crystal; space group; system; experimental value; method; V/N [Å^3/atom]
hexagonal Ga2Ni4YZr; P-6m2; -; -; vdW-DF3-opt2; 15.1
rhombohedral CdSeTeZn; R3m; -; -; hybrid DFT (HSE06); 29.0
Li2TiN2; P-3m1; +1.2% uniaxial strain along [1-100]; -; DFT (r2SCAN); 8.8
Ba2CoGa; R3m; +1% uniaxial strain along [11-20]; -; DFT-PBEsol; 33.2
Mg4Hg2Se4TeS; Cm; -; -; DFT (r2SCAN); 27.7
hexagonal CuInY; P-62m; -; -; optB88-vdW; 21.2
monoclinic Ca3Cd2O6Sr; C2; -; -; DFT (r2SCAN); 14.0
SbNS2Cl6; Immm; at 0.5 GPa; SbNS2Cl6 (Immm) at ambient pressure: volume = 26.22 Å³/atom (diffraction); rVV10; 24.7
Hf2PdAg; Fm-3m; -; -; DFT-PBEsol; 18.3
orthorhombic Al2ScSi; Cmcm; -; -; PET-MAD-S 1.6 (machine-learned potential); 17.0
tetragonal Al4HfIr5; P4/mmm; -; -; DFT-PBEsol; 14.1
Mg2BC2; I4/mmm; -; -; MS-B86bl; 11.8
monoclinic AgO2Sr; C2/m; -; -; r2SCAN+D3(BJ); 15.2
hexagonal delafossite CuO2Y; -; +1% isotropic strain within the (0001) plane; -; r2SCAN+rVV10; 15.4
orthorhombic PtTa; Pmma; -; -; r2SCAN+SOC; 16.2
monoclinic MoNV2; C2/m; -; -; DFT-PBEsol; 11.6
orthorhombic Au5NiPd2; C222; -; -; DFT-PBEsol; 15.6
Pt3Se4Te2; P3m1; at 2 GPa; -; DFT (LDA); 20.0
tetragonal MgSn2Y; P4/mmm; -; -; r2SCAN+SOC; 24.6
tetragonal CoGe2IrLu; I-4m2; -; -; hybrid DFT (HSE06); 16.2
BaCaSnBi; Pmmm; -; -; DFT-PBEsol; 32.3
monoclinic CVZr; C2/m; -; -; vdW-DF3-opt1; 13.7
tetragonal ordered Mg0.25Hg0.75O; I4/mmm; -; -; MACE-MPA-0 (machine-learned potential); 14.3
AlB2-type magnesium diboride; -; -; volume = 9.68 Å³/atom (diffraction); DFT (LDA); 9.2
alpha-PbO2-type germanium oxide; Pbcn; -0.75% isotropic strain within the (001) plane; unstrained GeO2 (P42/mnm): volume = 9.26 Å³/atom (diffraction); rigid-ion Morse (force field); 9.3
Ca3PbSe4; Pmmm; -; -; AM05; 26.5
CaLaIr; P3m1; -; -; PET-MAD-S 1.6 (machine-learned potential); 33.4
trigonal C5CrSi3Ti; P3m1; -; -; DFT (r2SCAN); 11.1
orthorhombic Ag2CuSn; Amm2; -; -; SG4; 17.5
trigonal dititanium carbide; P-3m1; -; -; DFT-PBEsol; 12.9
eta-Ti3N2; R-3m; -; -; mBEEF; 11.1
hexagonal GeKSb; P63mc; -; -; r2SCAN-L; 31.9